Computed values

SevenNet-l3i5 (machine-learned potential) run on Sr-Ir-Zn compound SrIrZn2 (R3m, rhombohedral) (remark: without LO-TO splitting) finished: top optical phonon = 224 cm-1
r²SCAN run on CaSrGe2Se4 (P2/m, monoclinic), (001) in-plane biaxial strain of +1.2% (remark: without LO-TO splitting) finished: top optical phonon = 202 cm-1
r²SCAN run on V3HfSi2C6 (P3m1, trigonal) (remark: without LO-TO splitting) finished: top optical phonon = 755 cm-1
PBEsol run on RhZr (Pm-3m) (remark: without LO-TO splitting) finished: top optical phonon = 163 cm-1
r²SCAN run on lithium iron fluoride LiFeF6 (R-3, rhombohedral), [0001]–[11-20] shear strain: +1.8% (remark: without LO-TO splitting) finished: top optical phonon = 680 cm-1
PBEsol run on Ga7P5As2 (R3m, rhombohedral) (remark: without LO-TO splitting) finished: top optical phonon = 379 cm-1
r²SCAN run on Y-Co-Zn compound YCo2Zn (R3m, rhombohedral) (remark: doubtful; without LO-TO splitting) finished: top optical phonon = 286 cm-1
r²SCAN run on MgZrN2 (I41/amd) (remark: without LO-TO splitting) finished: top optical phonon = 558 cm-1
PET-OMAD-S+D3(BJ) (machine-learned potential) run on In2Y2Se5S (Cm, monoclinic) (remark: without LO-TO splitting) finished: top optical phonon = 291 cm-1
r²SCAN run on Pd2LaGeSi (I4mm, tetragonal), fixed LaCu2GeSi cell (remark: without LO-TO splitting) finished: top optical phonon = 361 cm-1
r²SCAN run on Hg2Cd2STe3 (Pmm2, orthorhombic) (remark: without LO-TO splitting) finished: top optical phonon = 230 cm-1
r²SCAN run on CsKZrF6 (P312), -3% biaxial strain in the (10-10) plane (remark: without LO-TO splitting) finished: top optical phonon = 569 cm-1
r²SCAN run on Li-In compound Li3In (Fm-3m, cubic), P = 3 GPa (remark: without LO-TO splitting) finished: top optical phonon = 394 cm-1
MACE-MPA-0 (machine-learned potential) run on Na2SrSiO4 (I-42m) (remark: without LO-TO splitting) finished: top optical phonon = 821 cm-1
vdW-DF3-opt2 run on hexagonal-diamond Ge (P63/mmc), +2% uniaxial strain along [1-100] (remark: without LO-TO splitting) finished: top optical phonon = 283 cm-1; vs experimental value: unstrained Ge (4-layer polytype, P63/mmc): highest zone-centre phonon 299 cm⁻¹ (powder, Raman)
PBEsol run on lithium hexafluorohafnate (Li2HfF6) (P-31m, trigonal) (remark: without LO-TO splitting) finished: top optical phonon = 591 cm-1
r²SCAN run on Ta-Au compound TaAu (P4/nmm, tetragonal), -1.2% [100] uniaxial strain (remark: without LO-TO splitting) finished: top optical phonon = 184 cm-1
PBEsol run on BaCaAs2 (P-6m2), +2% uniaxial strain along [1-100], other dimensions held (remark: without LO-TO splitting) finished: top optical phonon = 220 cm-1
MACE-MPA-0 (machine-learned potential) run on titanium nitride Ti4N3 (Cmmm, orthorhombic), -1.5% [010] uniaxial strain (remark: without LO-TO splitting) finished: top optical phonon = 604 cm-1
r²SCAN run on Bi2ScSbS6 (P1, triclinic), +1.2% [001] uniaxial strain (remark: without LO-TO splitting) finished: top optical phonon = 355 cm-1
PBEsol run on niobium nickel silicide NbNiSi2 (P4/nmm, tetragonal) (remark: without LO-TO splitting) finished: top optical phonon = 393 cm-1
r²SCAN run on V-Fe-Co-Sn compound VFeCoSn (F-43m, cubic) (remark: doubtful; without LO-TO splitting) finished: top optical phonon = 234 cm-1
PBEsol run on magnesium mercury tin phosphide MgHgSn2P4 (I-4, tetragonal) (remark: without LO-TO splitting) finished: top optical phonon = 362 cm-1
MACE-MPA-0 (machine-learned potential) run on calcium iridium copper silicide CaIrCuSi2 (I-4m2, tetragonal) (remark: without LO-TO splitting) finished: top optical phonon = 343 cm-1
r²SCAN run on calcium zirconium selenide Ca6ZrSe8 (Fm-3m, cubic), (001) in-plane biaxial strain of -1.5% (remark: without LO-TO splitting) finished: top optical phonon = 271 cm-1
PBEsol run on AlInAu2S2Se2 (C2, monoclinic) (remark: without LO-TO splitting) finished: top optical phonon = 452 cm-1
r²SCAN run on Au2SrBa4S7O (Cm, monoclinic), (100) in-plane biaxial strain of +1.5% (remark: without LO-TO splitting) finished: top optical phonon = 482 cm-1
HISS run on L12 Ir3Ta (Pm-3m, cubic), P = 6 GPa (remark: without LO-TO splitting) finished: top optical phonon = 206 cm-1
rVV10 run on AgAsCO (P2_1/m, monoclinic) (remark: without LO-TO splitting) finished: top optical phonon = 1870 cm-1
SG4 run on cesium rubidium sodium arsenide Cs3RbNa2As2 (P3m1, trigonal), fixed Cs3RbNa2P2 cell (remark: without LO-TO splitting) finished: top optical phonon = 177 cm-1
MACE-MPA-0 (machine-learned potential) run on copper nickel antimonide CuNiSb (F-43m, cubic) (remark: without LO-TO splitting) finished: top optical phonon = 198 cm-1
r²SCAN run on BiAl2SbO8 (Immm, orthorhombic) (remark: without LO-TO splitting) finished: top optical phonon = 772 cm-1